First-principles data

AlBO$_{4}$Sn (space group Pnma); r2SCAN; mean Bader basin volume (Al) 3.2 Å³; mean Bader basin volume (Sn) 21.9 Å³; mean Bader basin volume (B) 1.6 Å³; mean Bader basin volume (O) 13.2 Å³
AuBaGa$_{2}$Sn (space group I4mm); r2SCAN; theoretical band gap with spin-orbit coupling 0.00 eV
CoFeHfSc (space group F$\bar{4}$3m); r2SCAN; net magnetic moment 0.00 μB per atom
Ba$_{3}$In$_{4}$Pd$_{4}$ (space group Immm); r2SCAN (remark: metallic, and in good metals electrons carry most of the heat); bulk over shear modulus 3.12; longitudinal sound speed 3.30 km/s; transverse sound speed 1.56 km/s; mean sound speed 1.76 km/s; Debye temperature 177 K; minimum lattice thermal conductivity 0.41 W/(m K)
Pd$_{2}$Sr$_{3}$Zn$_{9}$ (space group Immm); r2SCAN; mean Bader basin volume (Sr) 18.6 Å³; mean Bader basin volume (Pd) 22.2 Å³; mean Bader basin volume (Zn) 19.5 Å³
Sr2NbN3 (space group Cmc21); r2SCAN; mean Bader charge (Sr) 1.48 e; mean Bader charge (Nb) 2.27 e; mean Bader charge (N) -1.75 e
Al$_{5}$Ba$_{2}$Ca$_{3}$Sn (space group P$\bar{6}$m2); r2SCAN; permittivity at 633 nm (ε1) 0.06; permittivity at 633 nm (ε2) 18
La3Zn3Ga8 (space group C2/m); r2SCAN; width of hyperbolic range 0.00 eV; mean interband ε2 from 800 to 2500 nm 47
Ag$_{4}$Ca$_{3}$Sn$_{4}$ (space group Immm); r2SCAN; permittivity at 633 nm (ε1) -0.86; permittivity at 633 nm (ε2) 20
CrNi$_{2}$Pd$_{6}$ (space group C2/m); r2SCAN; formation energy -0.03 eV per atom
Sr2Sb (space group I4/mmm); r2SCAN+rVV10; nearest neighbours (Sr–Sb) 3.32 Å
Fe$_{3}$Ge$_{4}$IrLa$_{2}$ (space group P$\bar{4}$m2); r2SCAN; largest spin moment within a sphere 2.88 μB
C$_{4}$Ta$_{2}$V$_{3}$ (space group C2/m); r2SCAN; states at the Fermi level 0.41 per eV per atom
Ba$_{3}$Cr$_{2}$S$_{6}$ (space group R$\bar{3}$c); r2SCAN shifted to the HSE06 gap; theoretical onset above band gap 0.20 eV; onset of direct absorption at 10 per μm 2.47 eV; direct absorption at 589 nm 0.00 per μm; efficiency of an ideal solar cell 0.5 μm thick by direct absorption 15.6 %
NiRuY$_{2}$ (space group Amm2); r2SCAN; states at the Fermi level per eV per atom of its element (Y 4d) 0.33; states at the Fermi level per eV per atom of its element (Ni 3d) 0.43; states at the Fermi level per eV per atom of its element (Ru 4d) 0.86
In$_{3}$MnNi$_{12}$ (space group P4/mmm); r2SCAN; volume 12.3 Å³ per atom
C13H12Br2N4OPb (space group P-1); HSE06; theoretical least direct gap 3.07 eV; theoretical band gap with spin-orbit coupling 3.02 eV; theoretical least direct gap with spin-orbit coupling 3.03 eV
B$_{2}$CdO$_{5}$Sr (space group C2/c); r2SCAN; volume 11.9 Å³ per atom [measured: volume = 11.88 Å³/atom (296 K, diffraction)]
BiSb$_{3}$Te$_{4}$Y$_{8}$ (space group R$\bar{3}$m); r2SCAN+rVV10; elastic constant (C11) 115 GPa; elastic constant (C12) 33.6 GPa; elastic constant (C13) 49.1 GPa; elastic constant (C33) 95.2 GPa; elastic constant (C44) 56.4 GPa; elastic constant (C14) -22.8 GPa
Ir$_{7}$Rh$_{3}$ (space group C2/m); r2SCAN; reflectance (450 nm) 77 %; reflectance (550 nm) 77 %; reflectance (633 nm) 77 %; reflectance (650 nm) 77 %
Au$_{5}$CuMg$_{4}$ (space group P4/mmm); r2SCAN; interband ε2 (0.5 eV) 82; interband ε2 (0.75 eV) 35; interband ε2 (1 eV) 29; interband ε2 (1.25 eV) 27; interband ε2 (1.5 eV) 24; interband ε2 (2 eV) 9.8
CaO$_{4}$S (space group I4$_{1}$/a); r2SCAN; electrons per atom (filled shells, S 3p) 1.2; band centre from the valence band top (filled shells, S 3p) -6.25 eV; electrons per atom (filled shells, O 2p) 5.0; band centre from the valence band top (filled shells, O 2p) -2.87 eV
Ga$_{2}$MgZn$_{10}$ (space group Fmmm); r2SCAN; quadrupole coupling size (Ga) 9.44 MHz; highest NQR line (Ga) 4.79 MHz
TaZnZr$_{2}$ (space group P4/mmm); r2SCAN; mean Bader basin volume (Zr) 16.7 Å³; mean Bader basin volume (Ta) 24.0 Å³; mean Bader basin volume (Zn) 20.4 Å³